Simulation summary

LiInO2 [R-3m]
functional: AM05
remark: doubtful: it includes the strain energy of another functional's geometry
energy per atom referenced to the P4/mmm structure: -286.4 meV per atom

Fe2SiO4 [Pnma]
functional: r2SCAN
highest spin magnetic moment among all atomic sites: 3.640 μB
expt.: ordered moment = 3.9 μB (olivine, for Fe, Fe II site, neutron diffraction)

Ni2SiO4 [Fd-3m], no spin
functional: r2SCAN
remark: doubtful: it includes the strain energy of another functional's geometry
E − E(FM start): 1620 meV per Ni atom

ordered LiTa₀.₅Nb₀.₅O₃ [P4/m]
functional: LDA
computed band gap: 1.92 eV

ordered Mg₀.₇₅Zn₀.₂₅O [Imm2]
functional: RPBE
computed direct band gap: 2.851 eV

ordered ZrBr₂.₅Cl₁.₅ [P1], -1.2% biaxial strain in the (010) plane
functional: PET-OMat-S+D3(BJ) (machine-learned potential)
volume: 30.3 Å³/atom

ordered In₀.₂₅Ga₀.₇₅Te₀.₂₅Se₀.₇₅ [P3m1], +2% biaxial strain in the (0001) plane
functional: PBE+D3(BJ)
(0001) out-of-plane strain: -1.662 %

In₃HfN₄ [Pm3̄m]
functional: MACE-MPA-0 (machine-learned potential)
volume: 12.9 Å³/atom

InYN₂ [P3̄m1]
functional: PBEsol
volume: 13.4 Å³/atom

Ga2AlN3 [P3m1], at 12 GPa
functional: HSE06@PBE
computed band gap: 3.90 eV
expt.: Ga2AlN3 (alloy, P63mc): band gap = 4.09 eV (film, photoluminescence peak)

ordered W₀.₇₅Mo₀.₂₅S₀.₇₅Se₁.₂₅ [P3m1]
functional: GFN1-xTB (tight binding)
volume: 18.3 Å³/atom

TaNbP2 [P-6m2]
functional: PET-OMAD-S (machine-learned potential)
polycrystalline shear modulus in the Voigt-Reuss-Hill approximation: 106.4 GPa
Hill Young's modulus EH: 268.1 GPa
elastic constant C11: 253.0 GPa
elastic constant C12: 111.4 GPa
elastic constant C13: 155.2 GPa
elastic constant C33: 380.3 GPa